DFT results

compound; symmetry; system; functional; remark; result; lab value
GeAsSe; Pnna; +1.5% biaxial strain in the (001) plane; r2SCAN+D3(BJ); -; volume 26 A^3/atom; unstrained GeAsSe (Pnna): volume 24.94 Å³/atom (diffraction)
CrReNi₈; P4/m; -; GGA-PBEsol; without LO-TO splitting; highest-frequency Γ mode without LO–TO splitting 294 cm-1; -
NaAg3ZrS4; P-43m; -; AK13; -; calculated E_g (direct) 2.817 eV; -
Mg5O2Te3; I-4m2; -; GGA-PBEsol; -; calculated energy band gap 1.1 eV; -
MgZnSi2As4; I-4; -; GLLB-SC; -; hole eff. mass (directional harmonic avg.) 0.242 m₀; -
LiAlS₂; I4̄2d; -; PBEsol+SOC; -; hole eff. mass (directional harmonic avg.) 0.708 m₀; -
Ba₂Lu₂O₅; Ima2; -; GGA-PBEsol; -; static dielectric constant 17; -
SnSi₄Ge₂C; Cm; -4.5% biaxial strain in the (001) plane; r²SCAN; -; mean biaxial stress (tension positive) -7.624 GPa; -